First-principles data

| compound | symmetry | case | theory | remark | calculated electronic band gap [eV] | observed |
|---|---|---|---|---|---|---|
| TaNb$_{4}$Ru$_{5}$ | #10 | at 7.5 GPa | LDA (VWN) | - | 0.00 | - |
| Lu2NiO4 | Fmmm | - | HISS | - | 3.73 | - |
| MgCd$_{2}$SnO$_{4}$ | #44 | at 15 GPa | hybrid DFT (HSE06) | - | 0.00 | - |
| titanium monosilicide | #198 | on the lattice of MnSi | hybrid DFT (HSE06) | - | 0.00 | unstrained TiSi (Pnma): band gap 0 eV (metallic, no gap) |
| Sc$_{2}$Pd$_{3}$ZnSi$_{4}$ | #115 | on the lattice of Y2Pd3ZnSi4 | HISS | - | 0.00 | - |
| Ca$_{3}$Cu$_{2}$O$_{4}$Cl$_{2}$ | #139 | - | DFT (r2SCAN) | - | 0.00 | band gap 1.4 eV (single crystal, 77 K, scanning tunnelling spectroscopy) |
| C$_{4}$H$_{10}$N$_{4}$O$_{2}$ | #2 | at 2 GPa | HSE06+D3 | doubtful: the cell may not be fully relaxed | 6.30 | - |
| Zr$_{4}$Ir$_{2}$Co | #166 | -2% biaxial strain in the (0001) plane | DFT-PBEsol | - | 0.00 | - |
| SrBiFeSnO$_{6}$ | #146 | - | LDA+U | not the ground state | 1.64 | - |
| InAl$_{5}$P$_{2}$As$_{4}$ | #156 | at 0.5 GPa | DD-RSH-CAM | - | 1.38 | - |
| CAl$_{4}$Cl$_{6}$O | #160 | at 1 GPa | HSE06+D3 | - | 3.33 | - |
| Rb$_{2}$K$_{2}$MgBi$_{2}$ | #166 | - | hybrid DFT (HSE06) | - | 0.69 | - |